* In2AuSb3 (Imm2): GGA-PBEsol density of states within about 0.2 eV of the Fermi energy 0.446 states/eV per atom, polycrystalline shear modulus in the Voigt-Reuss-Hill approximation 6.40 GPa, Young's modulus (Voigt–Reuss–Hill average) 18.37 GPa, νH 0.435, longitudinal acoustic velocity (polycrystalline average) 2.870 km s⁻¹, transverse acoustic velocity vT in polycrystalline form 0.974 km s⁻¹
* W3MoS4Se4 (Cm): PBE0@PBE computed energy gap 1.9 eV
* Cs2InBiF6 (Fm-3m): LDA volume 21 A^3/atom
* Si3GeN4SeO (P1), ε_biax = +1.5% in the (100) plane: revTPSS conduction-band effective mass 0.42 m_0
* IrSi (Pm-3m): r²SCAN density of states within about 0.2 eV of the Fermi energy 1.063 states/eV per atom, Fermi velocity averaged over the Fermi surface 3.483 10⁵ m/s
* WTiO4 (Cmmm), +2.4% uniaxial strain along [001]: GGA-PBE maximum first-shell O–neighbour separation r_max 2.042 Å, average strain perpendicular to the loading direction -0.738 %
* Mg2PbSn2S5 (I4/mmm), ε_biax = +1% in the (001) plane: GGA-PBE out-of-plane strain normal to (001) -0.373 %
* Pb2GaSbO6 (P4/mmm), ε_biax = -2% in the (100) plane: GGA-PBEsol volume 12 A^3/atom
* B2NAs (P-6m2): LDA volume 13 A^3/atom
* NbPtS4 (C2/m), at 0.5 GPa: LDA density of states within about 0.2 eV of the Fermi energy 0.615 states/eV per atom
* TaCo2Al (P4/mmm), FM ordering: GGA-PBE net magnetization 0.4 μ_B/atom; vs measured: TaCo2Al (phase not stated): saturation moment per atom 0.375 μB (at 4.2 or 5 K)
* L12-ordered NiPt3: r²SCAN (remark: not the ground state) density of states within about 0.2 eV of the Fermi energy 1.353 states/eV per atom, spin polarization near the Fermi level -45.52 %, max. atomic spin moment ms 1.065 μ_B
* GdHf2Ge2 (I4/mmm): GGA-PBE density of states within about 0.2 eV of the Fermi energy 0.891 states/eV per atom, spin polarization near the Fermi level -8.72 %, max. atomic spin moment ms 6.797 μ_B
* Ti2NbN3 (C2/m): GGA-PBE density of states within about 0.4 eV of the Fermi energy 0.437 states/eV per atom
* Zn3Cr4O6F6 (I-43m): PBE+U net magnetization 0.6 μ_B/atom
* SnGe5Si2 (P3m1), -0.5% strain applied along the [0001] axis: r²SCAN+D3(BJ) volume 23 A^3/atom
* GaAl5N3As3 (P3m1): MACE-MPA-0 (machine-learned potential) volume 16 A^3/atom
* RbCo2Ta3O10 (P4/mmm): r²SCAN max. atomic spin moment ms 2.700 μ_B
* TmNi2B2C (I4/mmm): PET-OMat-S (machine-learned potential) volume 11 A^3/atom
* Ba2CaWO6 (I4/m): HSE06@PBE computed energy gap 4.6 eV; vs measured: optical gap 3.6 eV (at room temperature, from the onset of optical absorption)
* CoNi2Cu (P2/m): EAM (force field) (remark: without LO-TO splitting) highest-frequency Γ mode without LO–TO splitting 316 cm⁻¹
* InN (F-43m), ε_biax = -2% in the (001) plane: LDA (remark: without LO-TO splitting) highest-frequency Γ mode without LO–TO splitting 492 cm⁻¹; vs measured: InN (F-43m): highest zone-centre phonon 457 cm⁻¹ (film, Raman scattering)
* SrSnF2I2, sheet: r²SCAN average in-plane Young's modulus of the sheet 49.89 N/m
* Mn6PtNiN2 (P4/mmm): GGA-PBE volume 11 A^3/atom